Simulation summary

C44H34N2Se6 (P-1) / rVV10 / mass density: 1.999 g/cm^3 / average nearest-neighbor distance: 1.230 Å / lattice constant a: 4.190 Å / b-axis lattice constant: 13.62 Å / lattice parameter c: 16.72 Å / first-shell ⟨d⟩ at the Se site: 1.914 Å
NbMoCo (P3m1) / DFT (r2SCAN) / mass density: 9.056 g/cm^3 / average nearest-neighbor distance: 2.687 Å / lattice constant a: 2.745 Å / lattice parameter c: 6.964 Å / mean distance d_avg of the 12 nearest atoms from the Nb site: 2.817 Å
Ba2Bi2O7 (C2/m) / DFT (r2SCAN) / mass density: 5.598 g/cm^3 / average nearest-neighbor distance: 2.111 Å / lattice constant a: 7.340 Å / b-axis lattice constant: 11.43 Å / lattice parameter c: 5.849 Å / β (conventional cell): 103.4 °
Mn3HgS2Se2 (R3m) / DFT (r2SCAN) / mass density: 4.878 g/cm^3 / average nearest-neighbor distance: 2.499 Å / lattice constant a: 4.138 Å / lattice parameter c: 40.45 Å / mean distance d_avg of the 4 nearest atoms from the Mn site: 2.523 Å
Rh4BiP3S4 (P1), 42% unlike-species pairs, P1 ordering / hybrid DFT (HSE06) / mass density: 7.289 g/cm^3 / average nearest-neighbor distance: 2.272 Å / lattice constant a: 8.076 Å / b-axis lattice constant: 8.147 Å / lattice parameter c: 8.153 Å
Sr2Ti2Bi2OF2 (I4/mmm) / DFT (r2SCAN) / mass density: 6.751 g/cm^3 / average nearest-neighbor distance: 2.442 Å / lattice constant a: 4.104 Å / lattice parameter c: 21.70 Å / mean distance d_avg of the 4 nearest atoms from the Bi site: 2.948 Å; vs measured: a = 4.118 Å
Zr2TiCu3 (P4/mmm) / DFT (r2SCAN) / mass density: 7.128 g/cm^3 / average nearest-neighbor distance: 2.731 Å / lattice constant a: 3.194 Å / lattice parameter c: 9.615 Å / first-shell ⟨d⟩ at the Cu site: 2.902 Å
Fe3Co4Sn2 (P-3m1) / DFT (PBEsol) / mass density: 9.346 g/cm^3 / average nearest-neighbor distance: 2.513 Å / lattice constant a: 4.129 Å / lattice parameter c: 7.711 Å / mean distance d_avg of the 8 nearest atoms from the Sn site: 2.553 Å